{"compound": "cubic perovskite CaCsBr3", "space_group": "Pm-3m, No. 221", "method": "WC", "calculated band gap [eV]": 4.3}
{"compound": "Si7C", "space_group": "P-4m2, No. 115", "system": "oxygen-for-carbon substitution (O_C), 1 in 4", "method": "RPBE", "density of electronic states g(E) within roughly 0.4 eV on either side of the Fermi level [states/eV per atom]": 0.046}
{"compound": "ordered Mg0.5Zn0.5O", "space_group": "P4/mmm, No. 123", "system": "neutral magnesium antisite on the zinc site (Mg_Zn), under -0.75% of biaxial strain in the (001) plane, 32-atom cell, from the pure elements", "method": "r²SCAN", "remark": "doubtful: it includes the strain energy of another functional's geometry", "E_form [eV]": -3.0}
{"compound": "SnZrS4", "space_group": "P2/m, No. 10", "system": "isolated sheet, 3 layers", "method": "r2SCAN+D3(BJ)", "EA [eV]": 6.4}
{"compound": "In4GaAs2Sb3", "space_group": "R3m", "system": "(11-20) surface, 8.9 Å film", "method": "GGA-PBEsol", "IP [eV]": 4.7}
{"compound": "ordered Hg0.5Zn0.5S0.5Se0.5", "space_group": "P3m1, No. 156", "system": "(11-20) face, 10.1 Å film", "method": "GGA-PBEsol", "EA [eV]": 4.5}
{"compound": "orthorhombic MgGeN2", "observed": "MgGeN2 (Pna21): band gap = 4.28 eV (film, optical transmittance)", "method": "HSE06@PBE", "calculated band gap [eV]": 4.1}
{"compound": "Ga", "space_group": "Cmce", "method": "WC", "density of electronic states g(E) within roughly 0.4 eV on either side of the Fermi level [states/eV per atom]": 0.247}
{"compound": "TiTa2NbO8", "space_group": "P-1, No. 2", "method": "MACE-MPA-0 (machine-learned potential)", "incompressibility [GPa]": 213}
{"compound": "AlGa2As3", "space_group": "Imm2, No. 44", "system": "(010) face, 18.3 Å film", "method": "PBE+D3", "IP [eV]": 5.1}
{"compound": "GaCuTe2", "space_group": "R3m, No. 160", "system": "phosphorus-for-tellurium substitution (P_Te) (next to 1 Cu and 3 Ga), 25% P", "method": "r²SCAN", "density of electronic states g(E) within roughly 0.4 eV on either side of the Fermi level [states/eV per atom]": 0.257}
{"compound": "MgZnCd2O4", "space_group": "Amm2", "method": "r²SCAN", "E_f [eV/atom]": -1.7}